Simulation summary

Sr2BiNbO6 (R-3) by PBEsol => formation energy -2.54 eV per atom
ZnTe (I4/m, No. 87) by r2SCAN+D3(BJ)-ATM => mean electronic relative permittivity 6.557, long-wavelength refractive index (mean over directions) 2.561 [experimental value: ZnTe (F-43m): electronic permittivity = 7.28 (300 K); ZnTe (zincblende, F-43m): refractive index = 2.8 (at 1030 nm)]
SrMg4S5 (C2/m) by MACE-MPA-0 (machine-learned potential) => volume 19.8 Å³ per atom
BaBi2O4 (C2/m, No. 12), at a pressure of 3 GPa by r2SCAN+D3(BJ) => lattice constant a 19.14 Å, lattice constant b 4.383 Å, lattice constant c 5.856 Å, density 8.374 g/cm³, mean distance to the nearest neighbour 2.144 Å, shortest distance from Bi to its first shell of neighbours 2.016 Å
AlBiSe (P21/m) by LDA (remark: without LO-TO splitting) => highest zone-center phonon frequency 388 cm⁻¹
CoNiHg2 (P4/mmm, No. 123) by r2SCAN => lattice constant a 4.378 Å, lattice constant c 3.274 Å, density 13.73 g/cm³, mean distance to the nearest neighbour 2.734 Å, mean distance from Hg to its 8 nearest neighbours 2.734 Å
Ba2HfTaO6 (P4/mmm) by PBEsol+U => density of states within about 0.2 eV of the Fermi level 0.225 states/eV per atom
WRuCoNi (Pmmm, No. 47) by HSE06 => density of states within about 0.2 eV of the Fermi level 0.445 states/eV per atom, spin polarisation near the Fermi level 27.54 %, largest spin moment on one atom 1.964 μB
Sc2Zr2FeRuCo2 (I4mm, No. 107), (001) biaxial strain, ε = +2.4% by optB88-vdW => density of states within about 0.2 eV of the Fermi level 0.432 states/eV per atom, energy relative to the unstrained cell 17.21 meV/atom, mean in-plane stress, positive in tension 7.101 GPa
SrPdAg4 (F-43m) by vdW-DF2 => formation energy -0.29 eV per atom
PtTe (P63/mmc, No. 194) by LDA => volume 20.9 Å³ per atom [experimental value: volume = 19.93 Å³/atom (diffraction)]
Zn6HfO8 (Fm-3m) by HSE06 => formation energy -1.74 eV per atom
NbVS3Te (P3m1, No. 156) by rVV10 => lowest optical phonon at the zone centre (negative if imaginary) 22.92 cm⁻¹
TiNbRu3Ga (Amm2, No. 38) by r2SCAN+D3(BJ)-ATM => volume 14.5 Å³ per atom
B4N2AsP (Pm, No. 6) by MACE-MPA-0 (machine-learned potential) => bulk modulus 188 GPa
Ca3GeO (Imma, No. 74), (001) biaxial strain, ε = +2.25% by HSE06 => calculated smallest direct gap 0.589 eV, energy relative to the unstrained cell 9.162 meV/atom, mean in-plane stress, positive in tension 2.979 GPa [experimental value: Ca3GeO (Imma): optical gap = 0.8 eV (from a Tauc plot for a direct gap, at room temperature, by diffuse reflectance, on a pressed powder)]
Ti4NiAg (Cmmm, No. 65), lattice fixed to that of Ti4PdAg by r2SCAN (remark: without LO-TO splitting) => highest zone-center phonon frequency 298 cm⁻¹
Ag2SrI4 (C2/m, No. 12) by SCAN => hole mass (harmonic mean over directions) 0.877 m_e
CdZn3Te2Se2 (Pmm2, No. 25) by HSE06 => mean distance from Te to its 4 nearest neighbours 2.680 Å
Si4C3Ge (Pmm2, No. 25), (001) biaxial strain, ε = +2% by PET-MAD-S 1.6 (machine-learned potential) => lowest optical phonon at the zone centre (negative if imaginary) 164.1 cm⁻¹
D019 Ti3In (P63/mmc, No. 194) by r2SCAN => formation energy -0.19 eV per atom
chalcopyrite-type ZnSnP2, (100) biaxial strain, ε = +1.6% by PBEsol => lowest optical phonon at the zone centre (negative if imaginary) 80.79 cm⁻¹, mean lattice thermal conductivity at 300 K 35.98 W/(m K), lattice thermal conductivity across the c axis at 300 K 35.17 W/(m K), lattice thermal conductivity along the c axis at 300 K 37.60 W/(m K), mean lattice thermal conductivity at 300 K with a single isotope of each element 41.16 W/(m K) [experimental value: unstrained ZnSnP2 (I-42d): thermal conductivity = 4.2 W/(m K) (polycrystal, 300 K, flash thermal diffusivity)]
SnO2 (Pbca, No. 61), (001) biaxial strain, ε = +1% by PBEsol (remark: without LO-TO splitting) => highest zone-center phonon frequency 691 cm⁻¹ [experimental value: unstrained SnO2 (rutile, P42/mnm): highest zone-centre phonon = 782 cm⁻¹ (single crystal, B2g, Raman active)]
AuCNS (R3m) by PBEsol (remark: without LO-TO splitting) => highest zone-center phonon frequency 2150 cm⁻¹